First-principles data

Calculations on aluminum incorporated on the gallium sublattice (AlGa) in Nb₂GaC MAX phase (x_Al = 25%) with PBE yield a lattice constant a of 3.131 Å, a c lattice constant of 13.71 Å, an average bond length at the dopant site (12 nearest neighbors) of 3.004 Å and a change in average atomic volume of 0.055 %.
Calculations on B1 BaTe with r2SCAN yield a lattice constant a of 7.064 Å. As measured, it has a = 6.99 Å (powder, X-ray diffraction).
Calculations on beryllium incorporated on the aluminum sublattice (BeAl) in chalcopyrite CuAlSe₂ (substituted fraction x = 1/8) with LDA yield a lattice constant a of 5.466 Å, a c lattice constant of 10.91 Å, an average bond length at the dopant site (4 nearest neighbors) of 2.228 Å and a change in average atomic volume of -1.802 %.
With PBE, we obtain for Mn₂NiAu (P4/mmm) a lattice constant a of 2.922 Å, a c lattice constant of 6.788 Å, a calculated density of 10.47 g/cc, an average distance from each atom to its closest neighbor of 2.613 Å and a minimum atomic pair distance r_min of 2.548 Å.
Calculations on Ag (Fm-3m) with PBEsol yield a lattice constant a of 4.052 Å. Experimentally, it has a = 4.086 Å (fcc).
With PBE, we obtain for phosphorus incorporated on the carbon sublattice (PC) (next to 3 Hf and 1 Si) in HfSiC₂ (R3m) (3.85% P-doped, at a (0001) biaxial strain of +2.25% (ordered structure's axes)) a lattice constant a of 3.384 Å, a c lattice constant of 16.80 Å, an average bond length at the dopant site (4 nearest neighbors) of 2.394 Å and a change in average atomic volume of 1.239 %.
Calculations on B2 ScRu with PBEsol yield a lattice constant a of 3.169 Å. When it is measured, a = 3.203 Å (experimental lattice constant quoted from earlier work).
With PBEsol, we obtain for orthorhombic LaTaO₄ a lattice constant a of 3.944 Å, a lattice parameter b of 14.68 Å and a c lattice constant of 5.600 Å. Experimentally, it has a = 3.948, b = 14.688, c = 5.679 Å (diffraction, on the paper's own axes).
With PBEsol, we obtain for HfTa₂Nb₂C₅ (Imm2) a lattice constant a of 3.163 Å, a lattice parameter b of 4.475 Å, a c lattice constant of 15.82 Å, a calculated density of 11.66 g/cc, an average distance from each atom to its closest neighbor of 2.221 Å and a minimum atomic pair distance r_min of 2.203 Å.
Calculations on TiMnGa₂ (Pmmm) with PBEsol yield a lattice constant a of 2.720 Å, a lattice parameter b of 3.778 Å, a c lattice constant of 5.499 Å, a calculated density of 7.119 g/cc, an average distance from each atom to its closest neighbor of 2.646 Å and a minimum atomic pair distance r_min of 2.599 Å.
Calculations on 2H-WSSe (P63mc) with PBE+D3(BJ) yield a lattice constant a of 3.215 Å, a c lattice constant of 12.44 Å, a calculated density of 8.796 g/cc, an average distance from each atom to its closest neighbor of 2.451 Å and a mean layer spacing of 6.218 Å.
Calculations on indium incorporated on the zinc sublattice (InZn) in CdZn₂O₃ (Imm2) (substituted fraction x = 1/10) with PBEsol yield a lattice constant a of 3.330 Å, a lattice parameter b of 10.10 Å, a c lattice constant of 4.764 Å, an average bond length at the dopant site (4 nearest neighbors) of 2.083 Å and a change in average atomic volume of 2.488 %.
Calculations on molybdenum incorporated on the tungsten sublattice (MoW) in a sheet of WTe₂ (substituted fraction x = 1/12) with PBEsol yield a lattice constant a of 3.488 Å, a thickness between the outermost atoms of 3.622 Å, an average bond length at the dopant site (6 nearest neighbors) of 2.702 Å and a relative change in area per atom of -0.008 %.
Calculations on HfPtSi₂ (Pmc2₁) with PBEsol yield a lattice constant a of 3.082 Å, a lattice parameter b of 6.804 Å, a c lattice constant of 6.116 Å, a calculated density of 11.13 g/cc, an average distance from each atom to its closest neighbor of 2.541 Å and a minimum atomic pair distance r_min of 2.462 Å.
With PBEsol, we obtain for a (111) film of Mg2Si (about 15 Å thick) a lattice constant a of 4.472 Å, an average distance from each atom to its closest neighbor of 2.710 Å and a thickness between the outermost atoms of 12.42 Å.
With PBE, we obtain for ilmenite (TiFeO₃) a lattice constant a of 5.084 Å, a c lattice constant of 14.10 Å, a calculated density of 4.790 g/cc, an average distance from each atom to its closest neighbor of 1.935 Å and a mean interatomic distance between iron and its 6 nearest neighbouring atoms of 2.111 Å. In experiments on it, a = 5.088, c = 14.073 Å (ilmenite, 298 K) and the density is 4.5 g/cm³ (ilmenite, specific gravity).
Calculations on Ta₂VC₃ (I4/mmm) with PBEsol yield a lattice constant a of 3.084 Å and a c lattice constant of 13.11 Å.
With PBEsol, we obtain for AlCu (P-1) a lattice constant a of 4.060 Å, a lattice parameter b of 6.313 Å and a c lattice constant of 6.323 Å.
With r2SCAN, we obtain for calcium incorporated on the sodium sublattice (CaNa) (site 2 of 2) in Na₂PS₃ (C2/m) (substituted fraction x = 1/12) a lattice constant a of 6.729 Å, a lattice parameter b of 11.25 Å, a c lattice constant of 7.585 Å, an average bond length at the dopant site (6 nearest neighbors) of 2.849 Å and a change in average atomic volume of 0.957 %.
Calculations on HfZrC₂ (P-6m2) with PBEsol yield a lattice constant a of 3.338 Å, a c lattice constant of 5.155 Å, a calculated density of 9.803 g/cc, an average distance from each atom to its closest neighbor of 2.311 Å and a mean interatomic distance between carbon and its 6 nearest neighbouring atoms of 2.319 Å.
With PBEsol, we obtain for gallium incorporated on the silicon sublattice (GaSi) (site 2 of 3) in Ge₃Si₃N₈ (Pm) (substituted fraction x = 1/6) a lattice constant a of 7.906 Å, a lattice parameter b of 3.013 Å, a c lattice constant of 7.909 Å, an average bond length at the dopant site (4 nearest neighbors) of 1.880 Å and a change in average atomic volume of 2.231 %.
Calculations on NaMoSO (R3m) with PBEsol yield a lattice constant a of 3.053 Å, a c lattice constant of 19.88 Å, a calculated density of 5.184 g/cc, an average distance from each atom to its closest neighbor of 2.266 Å and a minimum atomic pair distance r_min of 2.212 Å.
Calculations on Na₃LiAgCl₃Br₂ (Imm2) with PBEsol yield a lattice constant a of 3.967 Å, a lattice parameter b of 5.608 Å, a c lattice constant of 19.70 Å, a calculated density of 3.409 g/cc, an average distance from each atom to its closest neighbor of 2.747 Å and a minimum atomic pair distance r_min of 2.680 Å.
With PBE, we obtain for Zr4TiC5 (C2/m) a lattice constant a of 10.88 Å, a lattice parameter b of 3.285 Å, a c lattice constant of 8.035 Å, a calculated density of 6.281 g/cc, an average distance from each atom to its closest neighbor of 2.289 Å and a lattice angle β of the conventional cell of 119.5 °.